Computed values

[MN12-SX] Ag6N2O6SeS (space group #146): calculated minimum direct energy gap = 2.362 eV
[HSE06 hybrid DFT] B4PAsSb2 (space group #38), -1.5% biaxial strain in the (010) plane: calculated minimum direct energy gap = 1.126 eV
[DSH] ordered GaTe0.5S0.5 (space group #186), +0.8% biaxial strain in the (0001) plane: calculated minimum direct energy gap = 1.823 eV
[HSE06 hybrid DFT] ScGaAl2N4 (space group Cmmm), at 4 GPa: calculated minimum direct energy gap = 3.589 eV
[QSGW] ordered Mg0.75Zn0.25O (space group #221), -4.5% uniaxial strain along [111], other dimensions held: calculated minimum direct energy gap = 7.491 eV
[r2SCAN meta-GGA] Cu2HgSiSe4 (space group I-42m), -4.5% biaxial strain in the (001) plane: calculated minimum direct energy gap = 0.500 eV
[PBEsol+D3(BJ)] Ga4Te3Se (space group P3m1), +2.25% shear strain between [0001] and [11-20]: calculated minimum direct energy gap = 0.413 eV
[PBEsol+D3] CaMgSe2 (space group #123): calculated minimum direct energy gap = 1.489 eV
[r2SCAN meta-GGA] CaCdF4 (space group #141), on the lattice of CaZnF4: calculated minimum direct energy gap = 5.249 eV
[r2SCAN+rVV10] CdYAsSe (space group #160): calculated minimum direct energy gap = 1.903 eV
[HSE06 hybrid DFT] trilithium niobate (Li3NbO4) (space group #139), at 4.5 GPa: calculated minimum direct energy gap = 2.698 eV
[HSE03] ZnO (space group P63mc): calculated minimum direct energy gap = 2.160 eV [expt.: ZnO (wurtzite, P63mc): band gap 3.2 eV]
[RS-DDH] Ba4SrAu2S7O (space group #8): calculated minimum direct energy gap = 1.415 eV
[r2SCAN0] GaSiO3 (space group P-31m): calculated minimum direct energy gap = 6.388 eV
[rVV10] alpha-plumbous oxide, -1.5% biaxial strain in the (110) plane: calculated minimum direct energy gap = 1.834 eV [expt.: unstrained PbO (P4/nmm): smallest direct gap 2.84 eV (300 K, optical absorption)]
[DD-RSH-CAM] BaRaCaSeO6 (space group #216): calculated minimum direct energy gap = 5.763 eV